First-principles data

1. ordered Cd0.8Zn0.2Te(100) surface in I-4, thickness t = 20.2 Å: HSE06 mean distance to the nearest neighbour 2.722 Å, distance between the film's outermost nuclei 19.91 Å, shortest distance between two atoms 2.564 Å
2. CoAl3(0001) surface in P63/mmc, thickness t = 3.7 Å: r2SCAN+SOC surface energy 1.8 J/m2
3. magnesium boron nitride (Mg3BN3) in P63/m: HSE06 volume 10 Å³/atom; vs observed: Mg3BN3 (P63/mmc): volume = 12.46 Å³/atom (diffraction)
4. RbFeO6I(11-20) surface in P312, thickness t = 5.0 Å: vdW-DF-cx (remark: doubtful: it includes the strain energy of another functional's geometry) surface energy 0.8 J/m2
5. NbIr2Rh in P4/mmm: r²SCAN density of states within about 0.4 eV of the Fermi level 0.428 states/eV per atom
6. Ti2MoCo2IrSi3 in Pm: GGA-PBEsol formation energy -0.8 eV/atom
7. V3Si4Ge2 in C2: r²SCAN density of states within about 0.4 eV of the Fermi level 0.451 states/eV per atom, energy of mixing from VSi2 and VGe2 in the P6222 structure 29.25 meV/atom
8. BaZrPd2Sb2 in P-3m1, (11-20) surface, 9.1 Å film: r²SCAN mean distance to the nearest neighbour 2.783 Å, distance between the film's outermost nuclei 7.335 Å, shortest distance between two atoms 2.607 Å
9. MgCu6Si2 in P4/mmm, neutral Mg interstitial, 36-atom cell: r²SCAN largest shift of a host atom 2.207 Å
10. RhNi3 in Pm-3m: GGA-PBEsol lowest optical phonon at the zone centre (negative if imaginary) 181.1 cm⁻¹
11. Sr2PtZn3Ge4 in P-4m2, neutral vacancy on the zinc sublattice (5-fold site), vs. pure elements, 30 atoms/cell: SevenNet-0 (machine-learned potential) formation energy 0.4 eV
12. Ga5AlAs3Sb3 in Cm, selenium dopant on an arsenic site (site 3 of 3), 1 out of 9: r2SCAN+SOC (remark: doubtful: it includes the strain energy of another functional's geometry) substitution energy 0.5 eV
13. Cu3In in P63/mmc, mercury dopant on an indium site, 1 out of 6: LDA (remark: doubtful: it includes the strain energy of another functional's geometry) substitution energy 0.4 eV
14. MnNi3 in P63/mmc, iron dopant on a manganese site, 1 out of 6: r²SCAN substitution energy 0.2 eV
15. Pd2NiAu(110) surface in P4/mmm, thickness t = 3.9 Å: HSE06 calculated band gap 0.0 eV
16. Tm2Ni2Al in Immm: GGA-PBEsol volume 18 Å³/atom
17. RuNbO4 in P-421m, (001) surface, 11.5 Å film: r²SCAN mean distance to the nearest neighbour 1.934 Å, distance between the film's outermost nuclei 10.14 Å, shortest distance between two atoms 1.898 Å
18. CaLa3Te4 in P63/mmc, neutral vacancy on the lanthanum sublattice (site 2 of 2), vs. pure elements, 64 atoms/cell: r²SCAN formation energy 1.6 eV
19. RhPt2Ni2Al5 in P4/mmm, (110) surface, 6.2 Å film: GGA-PBEsol (remark: doubtful: the k-mesh, or the interpolation on it, may be too coarse) work function 4.9 eV
20. Hf2CrN3(001) surface in Immm, thickness t = 4.6 Å: HSEsol (remark: doubtful) density of states within about 0.2 eV of the Fermi level 0.260 states/eV per atom, spin polarisation near the Fermi level 54.47 %
21. ZrIr2Cu in P4/mmm, Au substituting for Ir, 25% Au: vdW-DF-cx density of states within about 0.4 eV of the Fermi level 0.297 states/eV per atom
22. ordered LaRh2Ge1.5Si0.5 in P-4m2, neutral vacancy on the lanthanum sublattice, vs. pure elements, 30 atoms/cell: PET-OMAD-S (machine-learned potential) formation energy 3.9 eV
23. MgSnGe2O6 in R3, sheet, 2 ML: r2SCAN+rVV10 (remark: doubtful) electron affinity 2.6 eV
24. LaIrAl2(001) surface in Cmcm, thickness t = 7.3 Å: GGA-PBEsol work function 3.8 eV